Calculated properties

Ag1 In2 Na1 Te4 (#82) / HSE06 (remark: doubtful: it includes the strain energy of another functional's geometry) / energy of formation: -0.56 eV per atom
Ca1 Ir1 Sn2 (#63), +4.5% shear, axes [010] and [001] / r2SCAN / density of states within about 0.2 eV of the Fermi level: 0.351 states/eV per atom / energy relative to the unstrained cell: 6.451 meV/atom / shear stress: 2.045 GPa
MnPtCo3Ni3 (Amm2) / PBEsol / longest distance from Mn to its first shell of neighbours: 2.580 Å
Co1 Pd2 (#12), ferromagnetic / r2SCAN / energy of formation: -0.01 eV per atom
Al5 Ti1 W2 (#123) / HSE06 / volume: 15.1 Å³ per atom
Ge3SiC2 (Imm2) / r2SCAN / energy of formation: 0.91 eV per atom
Fe3 Ni7 Pd1 Pt1 (#47) / PBEsol+DMFT / largest lasting moment of a d shell in the paramagnet: 2.685 μB / largest instantaneous moment of a d shell: 2.862 μB
silver (#229) / OFR2 / volume: 16.9 Å³ per atom [experiment: Ag (Fm-3m): volume 17.05 Å³/atom (293 K, diffraction)]
PNO2F6 (C2/m), at 1 GPa / GW (G0W0 from r²SCAN) / theoretical smallest direct gap: 9.733 eV
CsCl-type TiAu, at 5 GPa / LDA / net moment: 0.00 μB per atom
Ag1 Mn1 S2 (#160), keeping the AgMnSe<sub>2</sub> lattice / PBEsol / net moment: 1.00 μB per atom
Au1 Ca2 Cl1 O2 (#166), under biaxial strain of +1% in the (0001) plane / r2SCAN / energy relative to the unstrained cell: 1.510 meV/atom / mean in-plane stress, positive in tension: 1.268 GPa
Br6 Ga1 Ti1 (#148) / LDA / elastic constant C33: 74.75 GPa / elastic constant C44: 27.91 GPa / Poisson's ratio (Hill average): 0.232 / longitudinal speed of sound in a polycrystal: 3.689 km/s / transverse speed of sound in a polycrystal: 2.178 km/s / elastic Debye temperature: 246.6 K
Ga1 Mg2 Pt2 (#71) / PBEsol / density of states within about 0.2 eV of the Fermi level: 0.310 states/eV per atom
Cd1 Ni5 P1 (#123) / PBEsol / density of states within about 0.2 eV of the Fermi level: 0.837 states/eV per atom / shear modulus (Hill average): 70.58 GPa / Young's modulus (Hill average): 188.3 GPa / elastic constant C11: 259.6 GPa / elastic constant C12: 173.8 GPa / elastic constant C13: 141.3 GPa
Ba1 Cr2 O5 (#59) / PBEsol+U / largest spin moment on one atom: 2.016 μB
yttrium orthosilicate (#62) / HSE06 / theoretical smallest direct gap: 6.196 eV [experiment: Y2SiO5 (C2/c): optical gap 6.69 eV (8 K)]
NaAlS2 (R3m) / PBEsol / energy of formation: -1.14 eV per atom
carbon disulfide (#205) / LDA / energy of formation: 1.51 eV per atom
tetradymite Bi<sub>2</sub>Te<sub>2</sub>S, +4.5% shear, axes [1-100] and [0001] / PBEsol+D3(BJ) / energy relative to the unstrained cell: 6.906 meV/atom / shear stress: 1.493 GPa
As1 Ga2 O7 P1 Sr1 (#146), keeping the CaGa<sub>2</sub>AsPO<sub>7</sub> lattice / sX-LDA / theoretical smallest direct gap: 4.652 eV
strontium indate (#40) / PBEsol / volume: 17.3 Å³ per atom [experiment: SrIn2O4 (Pnma): volume 13.10 Å³/atom (diffraction)]
As1 O8 Sc2 V1 (#38), under biaxial strain of +0.75% in the (001) plane / PET-OMat-S (machine-learned potential) / volume: 13.6 Å³ per atom
C12H8AgN5Se3 (#5) / HSEsol / theoretical band gap: 1.23 eV